Calculated properties

Within LDA, Cr$_{2}$Ir$_{2}$CoNi (#6) is found to have an electronic density of states near the Fermi level (within about 0.2 eV) of 0.975 states/eV per atom.
Ti$_{3}$Pd$_{5}$ (#123) (-1.2% uniaxial deformation along [100]) was studied in MS2, where its electronic density of states near the Fermi level (within about 0.2 eV) equals 0.630 states/eV per atom.
Pb2Hg2S3Te (Pmmm) (on the lattice of Cd2Hg2S3Te) was studied in r²SCAN, where its electronic density of states near the Fermi level (within about 0.2 eV) equals 0.237 states/eV per atom.
Within HISS, Pt$_{2}$Fe$_{5}$Pd (#44) is found to have an electronic density of states near the Fermi level (within about 0.2 eV) of 0.301 states/eV per atom, a degree of spin polarisation around E$_{F}$ of -21.97 % and a largest local magnetic moment (spin contribution) of 3.349 μ_B.
La$_{2}$AuHgSi$_{2}$ (#187) was studied in HSE12s, where its electronic density of states near the Fermi level (within about 0.2 eV) equals 0.562 states/eV per atom.
Zr$_{3}$S$_{3}$Se$_{2}$Te (#156) (using the Ti$_{3}$S$_{3}$Se$_{2}$Te cell parameters) was studied in r2SCAN+D3(BJ), where its electronic density of states near the Fermi level (within about 0.2 eV) equals 0.522 states/eV per atom.
MnNiPt$_{6}$ (#139) was studied in r²SCAN, where its electronic density of states near the Fermi level (within about 0.2 eV) equals 0.899 states/eV per atom, its degree of spin polarisation around E$_{F}$ equals 11.08 % and its largest local magnetic moment (spin contribution) equals 3.917 μ_B.
Hf$_{6}$CO$_{2}$ (#162) was studied in LDA, where its electronic density of states near the Fermi level (within about 0.2 eV) equals 0.809 states/eV per atom.
Within LDA, Ga$_{3}$AlPSb$_{3}$ (#160) (under biaxial strain of +1% in the (0001) plane, other dimensions fixed) is found to have an electronic density of states near the Fermi level (within about 0.2 eV) of 0.047 states/eV per atom.
Pt$_{4}$PdNi$_{5}$ (#123) was studied in PBEsol+SOC, where its electronic density of states near the Fermi level (within about 0.2 eV) equals 1.573 states/eV per atom, its largest local magnetic moment (spin contribution) equals 0.684 μ_B and its magnitude of the largest atomic orbital magnetic moment equals 0.070 μ_B.
Within BLYP, Mn$_{3}$CuAl$_{4}$ (#47) is found to have an electronic density of states near the Fermi level (within about 0.2 eV) of 0.823 states/eV per atom, a degree of spin polarisation around E$_{F}$ of -48.10 % and a largest local magnetic moment (spin contribution) of 1.854 μ_B.
InAl$_{3}$Se$_{2}$Te$_{4}$ (#44) (using the InSb$_{3}$Se$_{2}$Te$_{4}$ cell parameters) was studied in LDA (remark: doubtful: a control may not isolate what it is meant to, or may not be quite as described), where its electronic density of states near the Fermi level (within about 0.2 eV) equals 0.490 states/eV per atom.
Within HISS, MnAu$_{2}$ (#139) is found to have an electronic density of states near the Fermi level (within about 0.2 eV) of 0.296 states/eV per atom, a degree of spin polarisation around E$_{F}$ of -21.16 %, a G$_{H}$ of 30.02 GPa, a VRH Young's modulus of 82.81 GPa, a c$_{11}$ of 119.4 GPa and a c$_{12}$ of 112.3 GPa.
ReCo$_{2}$Si (#225) was studied in WC, where its electronic density of states near the Fermi level (within about 0.2 eV) equals 1.705 states/eV per atom, its Fermi velocity averaged over the Fermi surface equals 1.552 10⁵ m/s, its degree of spin polarisation around E$_{F}$ equals -47.79 % and its largest local magnetic moment (spin contribution) equals 1.018 μ_B.
WFe$_{6}$Ir (#123) was studied in PBEsol, where its electronic density of states near the Fermi level (within about 0.2 eV) equals 0.973 states/eV per atom, its degree of spin polarisation around E$_{F}$ equals -10.78 %, its largest local magnetic moment (spin contribution) equals 2.575 μ_B and its orbital magnetic moment of the most magnetic element equals 0.069 μ_B.
Within PBEsol, Ba$_{2}$Ni$_{2}$Pd$_{2}$Sb$_{3}$ (#119) (using the Ba$_{2}$Pt$_{2}$Pd$_{2}$Sb$_{3}$ cell parameters) is found to have an electronic density of states near the Fermi level (within about 0.2 eV) of 0.643 states/eV per atom, a G$_{H}$ of 27.47 GPa, a VRH Young's modulus of 71.24 GPa, a c$_{11}$ of 94.67 GPa, a c$_{12}$ of 34.29 GPa and a c$_{13}$ of 43.42 GPa.
Within LDA, body-centered cubic nickel is found to have an electronic density of states near the Fermi level (within about 0.2 eV) of 1.855 states/eV per atom, a Fermi velocity averaged over the Fermi surface of 2.898 10⁵ m/s and a largest local magnetic moment (spin contribution) of 0.000 μ_B. Experiment gives Ni (Fm-3m) an ordered moment of 0.62 μB (for Ni, neutron scattering).
La$_{2}$FeScSe$_{6}$ (#225) was studied in AM05, where its electronic density of states near the Fermi level (within about 0.2 eV) equals 0.546 states/eV per atom, its degree of spin polarisation around E$_{F}$ equals -84.63 % and its largest local magnetic moment (spin contribution) equals 0.877 μ_B.
Ru$_{3}$Co$_{2}$Al$_{5}$ (#166) (at 3 GPa) was studied in OFR2, where its electronic density of states near the Fermi level (within about 0.2 eV) equals 0.618 states/eV per atom.
LiMoPO (#51) (+1.2% (100) biaxial strain) was studied in vdW-DF2, where its electronic density of states near the Fermi level (within about 0.2 eV) equals 0.658 states/eV per atom.
Within rMS-RPBEl, UReB$_{3}$ (#194) (+0.8% uniaxial deformation along [11$\bar{2}$0]) is found to have an electronic density of states near the Fermi level (within about 0.2 eV) of 0.699 states/eV per atom, a ΔE vs. the undeformed cell of 1.205 meV/atom and a uniaxial stress σ (positive in tension) of 4.166 GPa.
NiPtSe$_{2}$ (#58) was studied in PBEsol, where its electronic density of states near the Fermi level (within about 0.2 eV) equals 0.605 states/eV per atom.
Within MS-B86bl, Mo$_{3}$CoNi$_{2}$Si$_{3}$ (#156) (remark: doubtful) is found to have an electronic density of states near the Fermi level (within about 0.2 eV) of 0.617 states/eV per atom.
MgNbCu$_{2}$ (#225) was studied in PBEsol, where its electronic density of states near the Fermi level (within about 0.2 eV) equals 0.544 states/eV per atom, its Fermi velocity averaged over the Fermi surface equals 4.257 10⁵ m/s, its G$_{H}$ equals 59.87 GPa, its VRH Young's modulus equals 156.4 GPa, its c$_{11}$ equals 178.3 GPa and its c$_{12}$ equals 113.0 GPa.